Simulation summary

compound & symmetry & functional & result & expt. \\
\hline
Ca$_5$Tm$_{10}$H$_4$O$_{10}$F$_{16}$ & #164 & GGA-PBEsol & pressure coefficient dν/dP of the highest optical mode at Γ 27.47 cm⁻¹ per GPa; mode Grüneisen parameter of the highest-frequency zone-center phonon 2.81; pressure-induced shift rate of the highest-frequency Raman peak 27.47 cm⁻¹ per GPa; minimum Grüneisen parameter of zone-center modes above 50 cm⁻¹ 0.43; bulk modulus from hydrostatic compression 106 GPa; highest Γ-point phonon frequency without LO–TO splitting 1032 1/cm & - \\
V$_2$O$_5$ & #14 & r²SCAN+U & pressure coefficient dν/dP of the highest optical mode at Γ -2.27 cm⁻¹ per GPa; mode Grüneisen parameter of the highest-frequency zone-center phonon -0.04; pressure-induced shift rate of the highest-frequency Raman peak -2.27 cm⁻¹ per GPa; minimum Grüneisen parameter of zone-center modes above 50 cm⁻¹ -0.47; bulk modulus from hydrostatic compression 21 GPa; highest Γ-point phonon frequency without LO–TO splitting 1080 1/cm & V2O5 (Pmmn): highest zone-centre phonon 992 cm⁻¹ (Raman spectroscopy) \\
Ba$_2$MgIrO$_6$ & #225 & r2SCAN meta-GGA & pressure coefficient dν/dP of the highest optical mode at Γ 6.11 cm⁻¹ per GPa; mode Grüneisen parameter of the highest-frequency zone-center phonon 1.10; pressure-induced shift rate of the highest-frequency Raman peak 6.11 cm⁻¹ per GPa; minimum Grüneisen parameter of zone-center modes above 50 cm⁻¹ 0.70; bulk modulus from hydrostatic compression 134 GPa; highest Γ-point phonon frequency without LO–TO splitting 744 1/cm & - \\
Co$_5$Si$_2$B & #140 & r2SCAN meta-GGA & pressure coefficient dν/dP of the highest optical mode at Γ 3.06 cm⁻¹ per GPa; mode Grüneisen parameter of the highest-frequency zone-center phonon 1.39; pressure-induced shift rate of the highest-frequency Raman peak 3.06 cm⁻¹ per GPa; minimum Grüneisen parameter of zone-center modes above 50 cm⁻¹ 1.36; bulk modulus from hydrostatic compression 236 GPa; highest Γ-point phonon frequency without LO–TO splitting 517 1/cm & - \\
CrHf$_2$Ge$_2$TaN$_8$ & #17 & r2SCAN meta-GGA & pressure coefficient dν/dP of the highest optical mode at Γ 5.28 cm⁻¹ per GPa; mode Grüneisen parameter of the highest-frequency zone-center phonon 1.56; pressure-induced shift rate of the highest-frequency Raman peak 5.28 cm⁻¹ per GPa; minimum Grüneisen parameter of zone-center modes above 50 cm⁻¹ 0.41; bulk modulus from hydrostatic compression 237 GPa; highest Γ-point phonon frequency without LO–TO splitting 803 1/cm & - \\
V2Mn3Ge3 & P63/mcm & r2SCAN meta-GGA & pressure coefficient dν/dP of the highest optical mode at Γ 5.55 cm⁻¹ per GPa; mode Grüneisen parameter of the highest-frequency zone-center phonon 1.95; pressure-induced shift rate of the highest-frequency Raman peak 4.44 cm⁻¹ per GPa; minimum Grüneisen parameter of zone-center modes above 50 cm⁻¹ 1.29; bulk modulus from hydrostatic compression 120 GPa; highest Γ-point phonon frequency without LO–TO splitting 343 1/cm & - \\
YHfOF$_5$ & #26 & r2SCAN meta-GGA & pressure coefficient dν/dP of the highest optical mode at Γ -2.34 cm⁻¹ per GPa; mode Grüneisen parameter of the highest-frequency zone-center phonon -0.26; dω/dP of the highest-frequency Raman mode -2.34 cm⁻¹ per GPa; minimum Grüneisen parameter of zone-center modes above 50 cm⁻¹ -0.26; bulk modulus from hydrostatic compression 95 GPa; highest Γ-point phonon frequency without LO–TO splitting 851 1/cm & - \\
Ca$_4$Tm$_9$H$_4$O$_8$F$_{15}$ & #11 & r2SCAN meta-GGA & pressure coefficient dν/dP of the highest optical mode at Γ 41.06 cm⁻¹ per GPa; mode Grüneisen parameter of the highest-frequency zone-center phonon 2.78; dω/dP of the highest-frequency Raman mode 44.71 cm⁻¹ per GPa; minimum Grüneisen parameter of zone-center modes above 50 cm⁻¹ -2.86; bulk modulus from hydrostatic compression 115 GPa; highest Γ-point phonon frequency without LO–TO splitting 1693 1/cm & - \\